{"compound": "TaMo2B4", "space_group": "Immm, No. 71", "method": "r2SCAN", "bulk modulus B0 [GPa]": 322}
{"compound": "Si3O4Br2Cl2", "space_group": "I-4", "method": "r2SCAN", "clamped-ion permittivity ε∞ computed with the r2SCAN functional": 2.12}
{"compound": "Cs4Ag2F13", "space_group": "P4/mmm, No. 123", "method": "r2SCAN", "largest site-resolved magnetic moment [Bohr magnetons]": 0.73, "saturation magnetization [T]": 0.03, "energy gain of the FM state over the most stable alternative spin configuration [meV per magnetic atom]": 0.0}
{"compound": "TbHCl2", "space_group": "P6_3/mmc, No. 194", "method": "rev-vdW-DF2", "crystallographic density Dx [g cm⁻³]": 4.89, "signed distance to the hull of all other phases (positive above) [meV/atom]": -38}
{"compound": "CsAgI2", "space_group": "I4/mcm, No. 140", "method": "r²SCAN+rVV10", "crystallographic density Dx [g cm⁻³]": 5.33, "signed distance to the hull of all other phases (positive above) [meV/atom]": 6, "cohesive energy (E_coh) [eV/atom]": 2.75}
{"compound": "CaPtAl2", "space_group": "Cmcm, No. 63", "method": "r2SCAN", "bulk modulus B0 [GPa]": 68}
{"compound": "PrAsTe", "space_group": "Pnma, No. 62", "method": "r2SCAN", "volume [Å^3/atom]": 28, "measured": "volume 26.90 Å³/atom (153 K, diffraction)"}
{"compound": "Mg4RhAu", "space_group": "I4/mcm, No. 140", "method": "PBE", "volume [Å^3/atom]": 20}
{"compound": "La4Pt3", "space_group": "I-43d, No. 220", "method": "PBE", "volume [Å^3/atom]": 28}
{"compound": "NiSi2P3", "space_group": "Imm2", "method": "PBE", "volume [Å^3/atom]": 18}
{"compound": "Rb3U4O13", "space_group": "Cmcm, No. 63", "method": "r²SCAN+U", "net magnetic moment μ [Bohr magnetons per atom]": 0.1}
{"compound": "LiCr2O4", "space_group": "P21/c", "method": "PBE+U", "net magnetic moment μ [Bohr magnetons per atom]": 0.7}